Simulation summary

CuPt-ordered Ga2PAs [R3m] by LDA (remark: doubtful: it includes the strain energy of another functional's geometry) => E_f -0.33 eV atom⁻¹
cubic copper(I) sulfide [Pn-3m, No. 224] by PBE (remark: without LO-TO splitting) => highest phonon wavenumber at q = 0 (without LO–TO splitting) 417 1/cm
orthorhombic Mg2CrMoO8 [Amm2, No. 38] by PBEsol => volumetric mass density 3.570 g cm⁻³, average nearest-neighbor distance 1.757 Å, lattice parameter a 6.349 Å, lattice parameter b 5.623 Å, unit-cell edge length c 8.457 Å, mean bond length between the Mo site and its 4 nearest neighbours 1.768 Å
trigonal Ge3SSeTe [P3m1, No. 156], -2.25% biaxial strain in (11-20), no Poisson relaxation by PBE (remark: doubtful) => longest Se bond length in the first coordination shell 3.046 Å
orthorhombic Mg3Sc3Tl2 [Amm2, No. 38] by MACE-MPA-0 (machine-learned potential) => minimum optical phonon frequency ω_min at the Γ point (imaginary modes negative) 54.19 1/cm
orthorhombic Co3NiSi8 [Pmmm, No. 47] by MACE-MPA-0 (machine-learned potential) => E_f -0.47 eV atom⁻¹
hexagonal ordered Pt2Ge1.5Si1.5 [P-6m2, No. 187], uniaxial strain ∥ [11-20]: +3% by r²SCAN => N(E) within ~0.2 eV of EF 0.305 states/eV per atom, strain energy per atom 3.966 meV/atom, uniaxial stress (tension positive) 2.897 GPa
rhombohedral Li2TaNbO6 [R-3, No. 148], under biaxial strain of +3% in the (0001) plane by PBE (remark: doubtful) => me* 0.60 m_e
orthorhombic GdMnGe2 [Immm, No. 71] by PBE+U => lattice parameter a 5.600 Å, lattice parameter b 8.288 Å, unit-cell edge length c 19.35 Å
rhombohedral YAgOSe [R3m, No. 160] by PET-OMAD-S (machine-learned potential) => atomic volume 18.0 Å³/atom
orthorhombic SrCaZrRuO6 [Pmmm, No. 47] by SevenNet-0 (machine-learned potential) (remark: without LO-TO splitting) => highest phonon wavenumber at q = 0 (without LO–TO splitting) 771 1/cm
Cu5AuSn2 [Amm2], +0.5% biaxial strain in the (010) plane by PBEsol => lattice parameter a 4.303 Å, lattice parameter b 5.660 Å, unit-cell edge length c 9.734 Å, volumetric mass density 10.54 g cm⁻³, average nearest-neighbor distance 2.636 Å, minimum distance from Cu to its nearest neighbors 2.573 Å
Ga5AlP6 [C222], +2.4% biaxial strain in the (001) plane by PBEsol+D3(BJ) => calculated energy gap 1.12 eV
cubic CuAlCr4S8 [F-43m, No. 216], 4 GPa by PET-OMat-S (machine-learned potential) => atomic volume 16.9 Å³/atom
zinc-blende CdS [F-43m], -1% biaxial strain in the (001) plane by PBE => atomic volume 25.9 Å³/atom; vs expt.: unstrained CdS (F-43m): volume 24.81 Å³/atom (diffraction)
trigonal CoPdNi [P3m1, No. 156] by PBEsol => net magnetization 0.92 Bohr magnetons per atom
Pb8SnSiGe2 [I4/mmm] by PET-OMat-S (machine-learned potential) => elastic tensor component C44 2.32 GPa
MoO3, sheet by PBEsol => lattice parameter a 3.672 Å, lattice parameter b 3.853 Å, average nearest-neighbor distance 1.760 Å, vertical distance between the top and bottom atoms 6.276 Å, minimum distance from Mo to its nearest neighbors 1.672 Å
cubic MgCaAl4O8 [F-43m, No. 216] by MACE-MPA-0 (machine-learned potential) => vL (polycrystal) 8.573 km/s, transverse wave speed cT in a polycrystalline solid 4.298 km/s, θD from elastic constants 657.4 K
CuI [Fm-3m] by r²SCAN+D3(BJ) => E_f -0.15 eV atom⁻¹; vs expt.: CuI (marshite, F-43m): formation enthalpy -67.8 kJ/mol (298 K)
hexagonal BeReN2 [P63/mmc, No. 194] by PET-MAD-S 1.6 (machine-learned potential) => E_f -0.24 eV atom⁻¹
tetragonal TiWRu2 [P4/mmm, No. 123], with the lattice vectors of TiNbRu2 by LDA => calculated energy gap 0.00 eV
In2TeSe, sheet, -3% biaxial strain in its plane by LDA (remark: doubtful) => ionization potential (IP) 5.31 eV
trigonal RuVCN [P3m1, No. 156] by r²SCAN => N(E) within ~0.2 eV of EF 0.494 states/eV per atom
rhombohedral YGaN2 [R-3m, No. 166] by PBEsol => minimum optical phonon frequency ω_min at the Γ point (imaginary modes negative) 90.54 1/cm, direction-averaged optical dielectric constant 9.046, static refractive index n(0) averaged over directions 3.008
tetragonal TiWO5 [I4mm, No. 107] by PBE => atomic volume 17.8 Å³/atom
orthorhombic BaCuF4 [Cmc21, No. 36], under biaxial strain of +1.5% in the (001) plane by PBE => longest Cu bond length in the first coordination shell 2.183 Å, lattice strain Δd/d0 of the (001) planes -1.780 %
tetragonal TiNb3CN3 [P4/mmm, No. 123], +2% biaxial strain in (001), no Poisson relaxation by r²SCAN => average nearest-neighbor distance 2.197 Å, minimum distance from Nb to its nearest neighbors 2.197 Å, longest Nb bond length in the first coordination shell 2.240 Å
hexagonal Cs3AgO [P63/mmc, No. 194], under biaxial strain of -1% in the (10-10) plane by PBEsol => unit-cell edge length c 7.003 Å, volumetric mass density 4.574 g cm⁻³, average nearest-neighbor distance 3.010 Å, minimum distance from Cs to its nearest neighbors 2.779 Å, longest Cs bond length in the first coordination shell 2.785 Å, lattice strain Δd/d0 of the (10-10) planes 0.414 %
MgAg4Sb2 [R-3m] by PET-MAD-S 1.6 (machine-learned potential) (remark: without LO-TO splitting) => highest phonon wavenumber at q = 0 (without LO–TO splitting) 160 1/cm
trigonal TaMo2 [P-3m1, No. 164] by MACE-MPA-0 (machine-learned potential) => bulk modulus B 296 GPa
orthorhombic WSnS4 [Imma, No. 74], under biaxial strain of -2% in the (001) plane by MACE-MPA-0 (machine-learned potential) => strain energy per atom 5.647 meV/atom, average of the two in-plane principal stresses (tension taken as positive) -2.175 GPa